[vdW-DF-cx] HfZrTiSe6, atomically thin sheet, biaxial strain ε∥ = +2.4%: CBM depth below vacuum = 5.42 eV
[TPSS] B11 TiAg (P4/nmm), -1.5% uniaxial strain along [100]: electronic density of states near the Fermi level (within about 0.2 eV) = 0.507 states/eV per atom, avg. Fermi velocity vF = 3.650 10⁵ m/s, strain energy per atom = 2.133 meV per atom, axial stress under uniaxial loading (tensile positive) = -2.562 GPa
[PBE0@PBE] ordered Mg0.5Zn0.5O (Pmm2, No. 25): calculated Eg (direct) = 4.816 eV [experiment: Mg0.5Zn0.5O (alloy, P63mc): band gap 4.5 eV (film)]
[EAM (force field)] TiTaW2 (Cmm2, No. 35): Hill-averaged shear modulus GH = 87.04 GPa, polycrystalline Young's modulus (Hill) = 228.6 GPa, Poisson's ratio (Hill) = 0.313, longitudinal sound velocity vl (polycrystalline) = 4.655 km s⁻¹, transverse elastic wave velocity in the polycrystal = 2.427 km s⁻¹, θD from elastic constants = 315.9 K
[GW (G₀W₀@PBE)] 6R-PbI2 (R-3m, No. 166): calculated Eg (direct) = 3.025 eV [experiment: PbI2 (P-3m1): band gap 2.4 eV (approximate)]
[SevenNet-l3i5 (machine-learned potential)] ZrN (P63/mmc): formation energy from the elements = -1.67 eV per atom [experiment: ZrN (Fm-3m): formation enthalpy -87 kcal/mol (298 K)]
[PW91] Mn6Cd2CN (P4/mmm, No. 123): net magnetization = 1.80 μB per atom
[LAK] YAg2B2C (I4/mmm, No. 139): electronic density of states near the Fermi level (within about 0.2 eV) = 0.229 states/eV per atom
[PET-OMat-S (machine-learned potential)] Mo3Co (P4/mmm, No. 123): softest optical mode frequency at q = 0 (negative if unstable) = 92.87 cm-1
[DFT-PBEsol] Ba3TaTi2O9 (Cmmm, No. 65), -1% axial strain in the [001] direction: strain energy per atom = 1.192 meV per atom, axial stress under uniaxial loading (tensile positive) = -2.994 GPa
[GW (G₀W₀@LDA)] Mo2S3Se (P3m1), -1.5% biaxial strain in the (0001) plane (remark: doubtful): calculated electronic band gap = 1.29 eV [experiment: Mo2S3Se (alloy, P63/mmc): optical gap 1.79 eV (1 layer, photoluminescence)]
[revPBE] ordered Sn0.25Si0.75O2 (P3, No. 143) (remark: doubtful: it includes the strain energy of another functional's geometry): formation energy from the elements = -2.29 eV per atom
[DFT-PBEsol] InGaAl4N6 (Cm, No. 8), (100)-plane biaxial strain: +0.8%: effective mass of electrons = 0.25 m_0
[DFT-r2SCAN] B1 NaF, 6 GPa: atomic volume = 11.0 Å3/atom [experiment: NaF (Fm-3m) at ambient pressure: volume 12.44 Å³/atom (303 K, diffraction)]
[DFT (LDA)] WO3 (Pm-3m), +0.8% uniaxial strain along [001] (remark: doubtful): softest optical mode frequency at q = 0 (negative if unstable) = -282.4 cm-1
[PET-OMAD-S (machine-learned potential)] luzonite-type InGa3P4 (P-43m): atomic volume = 21.4 Å3/atom
[DFT-PBEsol] Co3Pt (Pm-3m), at 20 GPa: softest optical mode frequency at q = 0 (negative if unstable) = 149.6 cm-1
[DFT (LDA)] ordered CdS0.8Se0.2 (R3m, No. 160): atomic volume = 24.9 Å3/atom
[DFT-PBEsol] Na2AuAlCl6 (P4/mmm, No. 123): density ρ = 3.176 g cm⁻³, mean nearest-neighbour distance = 2.528 Å, lattice parameter along the a axis = 4.943 Å, c = 10.33 Å, ⟨dNN⟩ (Au site, 6-fold coordination) = 2.629 Å
[PET-OMAD-S (machine-learned potential)] CaTiO3 (Pm-3m, No. 221): bulk modulus = 183 GPa [experiment: CaTiO3 (perovskite, Pnma): bulk modulus 177 GPa (adiabatic)]
[DFT-HSE06] NaCl-type NaH: calculated electronic band gap = 4.81 eV
[WC] Zn2HfSnO6 (R3): formation energy from the elements = -2.16 eV per atom
[DFT (LDA)] hexagonal CdH2O2: atomic volume = 9.3 Å3/atom [experiment: CdH2O2 (Cm): volume 9.85 Å³/atom (diffraction)]
[DFT-PBE] Na2LiSc3S6 (P2/m, No. 10): shortest Li nearest-neighbour distance = 2.473 Å, maximum first-shell bond length around lithium = 2.615 Å